Computed values

formula & space group & method & remark & result & measured \\
\hline
Heusler Co$_{2}$MnSn & - & AM05 & - & lattice parameter along the a axis 5.893 Å & a = 6 Å (L2_1 Heusler, bulk) \\
Re4Si7 & Cm & HSEsol & - & lattice parameter along the a axis 22.981 Å; b-axis lattice constant 3.111 Å; lattice parameter c 8.240 Å; lattice parameter β 92.79 deg & - \\
sigma-phase Ta$_{2}$Al & - & r2SCAN & - & lattice parameter along the a axis 9.904 Å; lattice parameter c 5.188 Å & a = 9.828, c = 5.232 Å (Nb2Al type) \\
HfAg & P4/nmm, #129 & HSE06+D3 & - & lattice parameter along the a axis 3.380 Å; lattice parameter c 6.520 Å & - \\
Ag3PO4 & P-43n & vdW-DF-cx & - & lattice parameter along the a axis 5.995 Å & a = 6.004 Å (diffraction structure determination) \\
B2 caesium auride & - & rev-vdW-DF2 & - & lattice parameter along the a axis 4.240 Å & a = 4.263 Å (CsCl type) \\
zircon-type ZrSiO$_{4}$ & - & PBE & - & lattice parameter along the a axis 6.678 Å & a = 6.58, c = 5.93 Å (zircon) \\
rock-salt ytterbium(II) sulfide & Fm$\bar{3}$m, #225 & r²SCANh & - & lattice parameter along the a axis 5.629 Å & a = 5.696 Å (cubic) \\
CoSn-type RhPb & - & LAK & - & lattice parameter along the a axis 5.852 Å; lattice parameter c 4.587 Å & a = 5.678, c = 4.428 Å (CoSn type, X-ray diffraction) \\
K3Cu3Th2S7 & Cmcm & BLYP & - & lattice parameter along the a axis 4.162 Å; b-axis lattice constant 14.721 Å; lattice parameter c 25.265 Å & - \\
BiTeCl & P63mc & r2SCAN & - & lattice parameter along the a axis 4.285 Å; lattice parameter c 13.113 Å & a = 4.245, c = 12.399 Å (hexagonal layered low-pressure phase, single crystal, single-crystal XRD) \\
alpha-lithium iridate & - & AM05 & - & lattice parameter along the a axis 5.299 Å; b-axis lattice constant 8.406 Å; lattice parameter c 5.161 Å; lattice parameter β 110.44 deg & a = 5.175, b = 8.936, c = 5.119 Å (single crystal, 295 K, single-crystal X-ray diffraction, on the paper's own axes) \\
hcp yttrium & - & optB86b-vdW & - & lattice parameter along the a axis 3.616 Å; lattice parameter c 5.609 Å & a = 3.67 Å (hexagonal) \\
LuNiC$_{2}$ & Amm2, #38 & r2SCAN & - & lattice parameter along the a axis 3.462 Å; b-axis lattice constant 4.456 Å; lattice parameter c 5.921 Å & a = 3.45, b = 4.479, c = 5.986 Å (295 K, powder X-ray diffraction, on the paper's own axes) \\
scheelite-type barium molybdate(VI) & I4$_{1}$/a, #88 & revTPSS & - & lattice parameter along the a axis 5.626 Å; lattice parameter c 12.772 Å & a = 5.56, c = 12.76 Å (scheelite) \\
Sr$_{2}$Bi$_{2}$O$_{5}$ & Pnma, #62 & rVV10 & - & lattice parameter along the a axis 14.464 Å; b-axis lattice constant 6.248 Å; lattice parameter c 7.699 Å & a = 14.307 Å (powder XRD, on the paper's own axes) \\
tetragonal thallium monoselenide & - & vdW-DF-cx & - & lattice parameter along the a axis 7.942 Å; lattice parameter c 7.009 Å & a = 8.03, c = 7.014 Å \\
α-sodium iridate & - & HSE06+D3 & - & lattice parameter along the a axis 5.391 Å; b-axis lattice constant 9.282 Å; lattice parameter c 5.469 Å; lattice parameter β 109.41 deg & a = 5.427, b = 9.395, c = 5.614 Å (monoclinic honeycomb, single crystal, x-ray diffraction, on the paper's own axes) \\
hexagonal chromium(I) hydride & - & vdW-DF2 & - & lattice parameter along the a axis 2.722 Å; lattice parameter c 4.435 Å & a = 2.719, c = 4.433 Å (powder, 8 K, neutron diffraction) \\
SbF$_{3}$ (antimony(III) fluoride) & Ama2, #40 & PBEsol & - & lattice parameter along the a axis 7.030 Å; b-axis lattice constant 7.432 Å; lattice parameter c 4.981 Å & a = 7.26, b = 7.46, c = 4.95 Å (single crystal, single-crystal diffraction, on the paper's own axes) \\
BiMg2VO6 & Pnma & PBE & - & lattice parameter along the a axis 12.441 Å; b-axis lattice constant 5.509 Å; lattice parameter c 8.000 Å & - \\
CaSiN$_{2}$ (calcium silicon nitride) & Pbca, #61 & HSE06 & - & lattice parameter along the a axis 5.127 Å; b-axis lattice constant 10.201 Å; lattice parameter c 14.757 Å & a = 5.123, b = 10.207, c = 14.823 Å (150 K, diffraction, on the paper's own axes) \\
hcp zirconium & - & RPBE & - & lattice parameter along the a axis 3.260 Å; lattice parameter c 5.206 Å & a = 3.231, c = 5.146 Å (α, hexagonal) \\
A15 Mo$_{3}$Ga & - & r²SCAN0 & - & lattice parameter along the a axis 4.904 Å & a = 4.945 Å (300 K, diffraction) \\
CePO4 & P21/c & LAK & - & lattice parameter along the a axis 6.523 Å; b-axis lattice constant 7.086 Å; lattice parameter c 8.271 Å; lattice parameter β 126.31 deg & b = 7.025 Å (powder X-ray diffraction, on the paper's own axes) \\
orthorhombic antimony(III) selenide & - & rVV10 & - & lattice parameter along the a axis 12.128 Å; b-axis lattice constant 4.090 Å; lattice parameter c 11.698 Å & a = 11.788, b = 3.979, c = 11.635 Å (300 K, powder XRD, on the paper's own axes) \\
α-ThC2 & C2/c & PBE & - & lattice parameter along the a axis 6.736 Å; b-axis lattice constant 4.264 Å; lattice parameter c 6.722 Å; lattice parameter β 103.58 deg & a = 6.691, b = 4.231, c = 6.744 Å (monoclinic C2/c, powder, on the paper's own axes) \\
NaCl-type cerium mononitride & - & vdW-DF2 & - & lattice parameter along the a axis 5.224 Å & a = 5.011 Å (diffraction) \\
In$_{4}$(P$_{2}$S$_{6}$)$_{3}$ & P2$_{1}$/c, #14 & AM05 & it relaxed far from the starting structure & lattice parameter along the a axis 11.128 Å; b-axis lattice constant 10.558 Å; lattice parameter c 18.327 Å; lattice parameter β 101.14 deg & - \\
B2 HoRh & - & r²SCAN0 & - & lattice parameter along the a axis 3.377 Å & a = 3.387 Å (CsCl type) \\
Ag3VO4 & C2/c & vdW-DF3-opt2 & - & lattice parameter along the a axis 10.018 Å; b-axis lattice constant 5.035 Å; lattice parameter c 10.109 Å; lattice parameter β 115.36 deg & a = 10.176, b = 4.978, c = 10.214 Å (single crystal, 100 K, single-crystal X-ray diffraction, on the paper's own axes) \\
A15 Zr$_{3}$Au & - & revPBE+D3 & - & lattice parameter along the a axis 5.422 Å & a = 5.486 Å (diffraction) \\